Computed values

GGA-PBEsol predicts that Ba2CdS3 [Pnma] has a V/N of 27.3 Å^3/atom. In experiments on Ba2CdS3 (Pnma), the volume is 27.77 Å³/atom (diffraction).